First-principles data

GGA-PBEsol gives defect chalcopyrite mercury selenogallate (-1.5% [001] uniaxial strain) (remark: without LO-TO splitting) a highest optical phonon frequency at Γ of 254 cm^-1. r2SCAN meta-GGA predicts that BaPd2Sb2 [P4/mmm] (on the lattice of BaPd2As2) (remark: without LO-TO splitting) has a highest optical phonon frequency at Γ of 224 cm^-1. PBE+D3(BJ) predicts that BiSbSeTe2 [R3m] (at 3 GPa) (remark: without LO-TO splitting) has a highest optical phonon frequency at Γ of 178 cm^-1. GGA-PBEsol gives a free-standing 2D crystal of GeBi2Te4 (remark: without LO-TO splitting) a highest optical phonon frequency at Γ of 157 cm^-1. GGA-PBE gives hexagonal indium mononitride (remark: without LO-TO splitting) a highest optical phonon frequency at Γ of 543 cm^-1. Measurements on InN (F-43m) find a highest zone-centre phonon of 457 cm⁻¹ (film, Raman scattering). revPBE+D3(BJ) gives CdI2-type stannic selenide (+1.5% [11-20] uniaxial strain) (remark: without LO-TO splitting) a highest optical phonon frequency at Γ of 238 cm^-1. GGA-PBEsol predicts that calcite-type AlBO3 [R-3c] (-1.5% biaxial strain in the (0001) plane) (remark: without LO-TO splitting) has a highest optical phonon frequency at Γ of 1280 cm^-1. DFT-LDA predicts that cubic perovskite SrNbO3 [Pm-3m] (-1% uniaxial strain along [110]) (remark: without LO-TO splitting) has a highest optical phonon frequency at Γ of 674 cm^-1. PET-OMat-S+D3(BJ) (machine-learned potential) predicts that BiNbCl8 [C2/m] (remark: without LO-TO splitting) has a highest optical phonon frequency at Γ of 372 cm^-1. MACE-MPA-0 (machine-learned potential) predicts that Sr2ZrSnO6 [Amm2, orthorhombic] (remark: without LO-TO splitting) has a highest optical phonon frequency at Γ of 735 cm^-1. r2SCAN meta-GGA gives GaAlN2 [Pmc21] (-3% uniaxial strain along [010], other dimensions held) (remark: without LO-TO splitting) a highest optical phonon frequency at Γ of 763 cm^-1. MACE-MPA-0 (machine-learned potential) predicts that CoFe2Ni [P4/mmm, tetragonal] (remark: without LO-TO splitting) has a highest optical phonon frequency at Γ of 232 cm^-1. PET-OMAD-S (machine-learned potential) gives TaPtSi2 [Pmn2_1, orthorhombic] (remark: without LO-TO splitting) a highest optical phonon frequency at Γ of 400 cm^-1. MACE-MPA-0 (machine-learned potential) gives SrCaTi2O6 [I-42m, tetragonal] ([100], [001] shear strain component = +4.5%) (remark: without LO-TO splitting) a highest optical phonon frequency at Γ of 810 cm^-1. CHGNet 0.3.0+D3(BJ) (machine-learned potential) gives Zn2SSe [P-4m2] (+1% biaxial strain in the (001) plane) (remark: without LO-TO splitting) a highest optical phonon frequency at Γ of 246 cm^-1. PET-MAD-S 1.6 (machine-learned potential) predicts that ordered In0.5Al0.5Sb [P3m1, trigonal] (remark: without LO-TO splitting) has a highest optical phonon frequency at Γ of 310 cm^-1. MACE-MPA-0 (machine-learned potential) gives SrMnBi2 [P4/nmm, tetragonal] (remark: without LO-TO splitting) a highest optical phonon frequency at Γ of 152 cm^-1. GGA-PBE gives CaCdZnS3 [P3m1, trigonal] ((0001) in-plane biaxial strain of -2%) (remark: without LO-TO splitting) a highest optical phonon frequency at Γ of 337 cm^-1. MACE-MPA-0 (machine-learned potential) predicts that θ-TaN [P-6m2] (+2.4% uniaxial strain along [1-100], other dimensions held) (remark: without LO-TO splitting) has a highest optical phonon frequency at Γ of 415 cm^-1. r2SCAN meta-GGA gives ordered In0.75Ga0.25Se [Cmmm, orthorhombic] (remark: without LO-TO splitting) a highest optical phonon frequency at Γ of 147 cm^-1. GGA-PBE predicts that monoclinic AlNbO4 [C2/m] (remark: without LO-TO splitting) has a highest optical phonon frequency at Γ of 902 cm^-1. GGA-PBEsol predicts that NaBiZr2O6 [R3, rhombohedral] (remark: without LO-TO splitting) has a highest optical phonon frequency at Γ of 762 cm^-1. r2SCAN meta-GGA gives epsilon-FeSi [P213] (+2.4% uniaxial strain along [001]) (remark: without LO-TO splitting) a highest optical phonon frequency at Γ of 485 cm^-1. In experiments on unstrained FeSi (cubic B20, P213), the highest zone-centre phonon is 436 cm⁻¹ (Raman scattering). Stillinger-Weber (force field) predicts that Cd3ZnS4 [P-43m] (+1% biaxial strain in the (001) plane) (remark: without LO-TO splitting) has a highest optical phonon frequency at Γ of 415 cm^-1.